Benchmark for Ca2IrO4 (P-62m)

Volume: experiment: 11.70 Å³/atom (diffraction) | calculated: DFT-r2SCAN 12 Å³/atom